DFT results

When Te-site P (PTe) (site 2 of 2) in trigonal Ga$_{2}$InTeSe$_{2}$ in P3m1, trigonal (1 of 8 replaced) is calculated with DD-RSH-CAM, the theoretical largest E$_{g}$ near the Fermi energy is 0.530 eV, the theoretical highest occupied to lowest unoccupied eigenvalue gap is 0.047 eV and the maximum spin magnetic moment on a single atom is 0.218 Bohr magnetons. We ran GGA-PBEsol on Zr-site Ir ($\mathrm{Ir_{Zr}}$) in cubic V$_{2}$ZrO$_{7}$ in Pa$\bar{3}$, cubic (1 of 4 replaced) and found that its theoretical largest E$_{g}$ near the Fermi energy is 1.196 eV and its theoretical highest occupied to lowest unoccupied eigenvalue gap is 0.000 eV. In experiments on undoped V2ZrO7 (Pa-3), the optical gap is 2.05 eV (ceramic, 298 K, UV-vis absorption). When Ta substituting for Sn in Sn2TiO4 in P42/mbc (1 in 8) is calculated with GGA-PBEsol (remark: doubtful: the cell isn't fully relaxed), the theoretical largest E$_{g}$ near the Fermi energy is 0.420 eV and the theoretical highest occupied to lowest unoccupied eigenvalue gap is 0.000 eV. In experiments on Sn2TiO4 (P42/mbc), the optical gap is 1.5 eV (roughly, the onset of the photovoltage, at an unstated temperature, by surface photovoltage spectroscopy, on a powder). When Zn-site Cr (CrZn) in hexagonal ZnSe (1 of 18 replaced) is calculated with DD-r²SCANH (remark: doubtful), the theoretical largest E$_{g}$ near the Fermi energy is 1.812 eV and the theoretical highest occupied to lowest unoccupied eigenvalue gap is 1.812 eV. In experiments on undoped ZnSe (wurtzite, P63mc), the band gap is 2.8 eV (0 K, direct). We ran HSE on Sn-site As (AsSn) in cubic SnBaO$_{3}$ in Pm$\bar{3}$m, cubic (1 of 7 replaced) and found that its theoretical largest E$_{g}$ near the Fermi energy is 1.375 eV and its theoretical highest occupied to lowest unoccupied eigenvalue gap is 0.000 eV. As measured, undoped SnBaO3 (cubic perovskite, Pm-3m) has a band gap of 3.17 eV (single crystal, 5 K, optical absorption). When orthorhombic MgSiO$_{3}$ in Imm2, orthorhombic is calculated with DD-RSH-CAM, the theoretical largest E$_{g}$ near the Fermi energy is 8.520 eV and the theoretical highest occupied to lowest unoccupied eigenvalue gap is 8.520 eV. Measurements on MgSiO3 (enstatite, Pbca) find a band gap of 8.8 eV (300 K, normal-incidence specular reflectance). When Nb-site Na (NaNb) in ilmenite NbLiO$_{3}$ (1 of 8 replaced) is calculated with HSE, the theoretical largest E$_{g}$ near the Fermi energy is 2.334 eV, the theoretical highest occupied to lowest unoccupied eigenvalue gap is 0.000 eV, the net spin magnetic moment per cell is 4 Bohr magnetons and the maximum spin magnetic moment on a single atom is 0.890 Bohr magnetons. In the lab, undoped NbLiO3 (R3c) shows a band gap of 4.19 eV (ultraviolet reflectivity). When Sn-site Zr (ZrSn) (6-fold site) in rhombohedral Sn$_{2}$GeSi$_{3}$N$_{8}$ in R3m, rhombohedral (1 of 4 replaced) is calculated with HSE, the theoretical largest E$_{g}$ near the Fermi energy is 2.814 eV and the theoretical highest occupied to lowest unoccupied eigenvalue gap is 2.814 eV. When Zn4Se3Te in I-42m is calculated with DD-r²SCANH, the theoretical largest E$_{g}$ near the Fermi energy is 2.438 eV and the theoretical highest occupied to lowest unoccupied eigenvalue gap is 2.438 eV. When Hf-site vanadium (site 2 of 3) in monoclinic ZrHf$_{3}$S$_{7}$Se in Pm, monoclinic (1 of 6 replaced) is calculated with r²SCANh (remark: doubtful: the moment doesn't fit the electron count, so bands are partly filled on this k-mesh), the theoretical largest E$_{g}$ near the Fermi energy is 0.310 eV, the theoretical highest occupied to lowest unoccupied eigenvalue gap is 0.000 eV, the net spin magnetic moment per cell is 1.25 Bohr magnetons and the maximum spin magnetic moment on a single atom is 1.392 Bohr magnetons. We ran HSE on a boron-on-copper substitution in chalcopyrite copper indium disulfide in I4̄2d, No. 122 (1 of 8 replaced) and found that its theoretical largest E$_{g}$ near the Fermi energy is 0.750 eV and its theoretical highest occupied to lowest unoccupied eigenvalue gap is 0.000 eV. Experimentally, undoped CuInS2 (tetragonal, I-42d) has a band gap of 1.5 eV (direct). When a neutral Zn vacancy (VZn) (site 3 of 8) in trigonal Zn$_{8}$SeTe$_{7}$ in P3m1, trigonal (supercell of 48 atoms) is calculated with DD-RSH-CAM (remark: doubtful: the moment doesn't fit the electron count, so bands are partly filled on this k-mesh), the theoretical largest E$_{g}$ near the Fermi energy is 1.435 eV, the theoretical highest occupied to lowest unoccupied eigenvalue gap is 0.000 eV, the net spin magnetic moment per cell is 1 Bohr magnetons and the maximum spin magnetic moment on a single atom is 0.170 Bohr magnetons. We ran OFR2 on tetragonal SnBe$_{2}$SiAs$_{4}$ in I$\bar{4}$, tetragonal and found that its theoretical largest E$_{g}$ near the Fermi energy is 0.813 eV and its theoretical highest occupied to lowest unoccupied eigenvalue gap is 0.813 eV. When orthorhombic GeS in Pnma, orthorhombic is calculated with HISS, the theoretical largest E$_{g}$ near the Fermi energy is 1.972 eV and the theoretical highest occupied to lowest unoccupied eigenvalue gap is 1.972 eV. Experimentally, it has a band gap of 1.6 eV. When Si substituting for Sn in Cu2ZnSnS4 in I-4 (1 in 5) is calculated with DD-r²SCANH, the theoretical largest E$_{g}$ near the Fermi energy is 1.394 eV and the theoretical highest occupied to lowest unoccupied eigenvalue gap is 1.394 eV. We ran GGA-PBEsol on a neutral Na vacancy in CsNaTlBi in R3m (32-atom cell) and found that its theoretical largest E$_{g}$ near the Fermi energy is 0.504 eV and its theoretical highest occupied to lowest unoccupied eigenvalue gap is 0.000 eV. We ran GGA-PBEsol on a neutral B vacancy (VB) (site 2 of 2) in monoclinic Cd$_{5}$B$_{3}$O$_{9}$F in Cm, monoclinic (supercell of 36 atoms) and found that its theoretical largest E$_{g}$ near the Fermi energy is 0.764 eV and its theoretical highest occupied to lowest unoccupied eigenvalue gap is 0.285 eV. When Y-site Nb (NbY) in orthorhombic ScYO$_{3}$ in Pnma, orthorhombic (12.5% Nb-doped) is calculated with r²SCAN, the theoretical largest E$_{g}$ near the Fermi energy is 3.221 eV and the theoretical highest occupied to lowest unoccupied eigenvalue gap is 1.080 eV. Experiment gives ScYO3 (phase not stated) a band gap of 5.8 eV (film, co-sputtered on Ge). We ran HSE on Zr-site La (LaZr) in orthorhombic W$_{2}$ZrO$_{8}$ in Pmn2$_{1}$, orthorhombic (1 of 4 replaced) and found that its theoretical largest E$_{g}$ near the Fermi energy is 3.890 eV, its theoretical highest occupied to lowest unoccupied eigenvalue gap is 0.255 eV, its net spin magnetic moment per cell is 1 Bohr magnetons and its maximum spin magnetic moment on a single atom is 0.268 Bohr magnetons. Experimentally, undoped W2ZrO8 (P213) has a band gap of 4.0 eV. When Cu-site Ag ($\mathrm{Ag_{Cu}}$) (site 2 of 2) in orthorhombic VCu$_{3}$S$_{2}$Te$_{2}$ in Cmm2, orthorhombic (1 of 12 replaced) is calculated with RS-DDH, the theoretical largest E$_{g}$ near the Fermi energy is 1.244 eV and the theoretical highest occupied to lowest unoccupied eigenvalue gap is 1.244 eV. We ran HSE on a neutral In vacancy (site 2 of 4) in In4GaBAs6 in P1 (36-atom cell) and found that its theoretical largest E$_{g}$ near the Fermi energy is 0.234 eV and its theoretical highest occupied to lowest unoccupied eigenvalue gap is 0.000 eV. We ran r²SCAN on neutral O in an interstitial position ($\mathrm{O_{i}}$) in monoclinic CdMgSSe in Cm, monoclinic (supercell of 36 atoms) and found that its theoretical largest E$_{g}$ near the Fermi energy is 2.179 eV and its theoretical highest occupied to lowest unoccupied eigenvalue gap is 2.179 eV. When Al-site Rh (RhAl) (4-fold site) in orthorhombic Al$_{2}$Ca$_{2}$O$_{5}$ in Ima2, orthorhombic (1 of 8 replaced) is calculated with r²SCAN, the theoretical largest E$_{g}$ near the Fermi energy is 2.043 eV and the theoretical highest occupied to lowest unoccupied eigenvalue gap is 0.639 eV. We ran HSE on orthorhombic Lu$_{2}$Te$_{3}$ in Fddd, orthorhombic and found that its theoretical largest E$_{g}$ near the Fermi energy is 1.234 eV and its theoretical highest occupied to lowest unoccupied eigenvalue gap is 1.234 eV.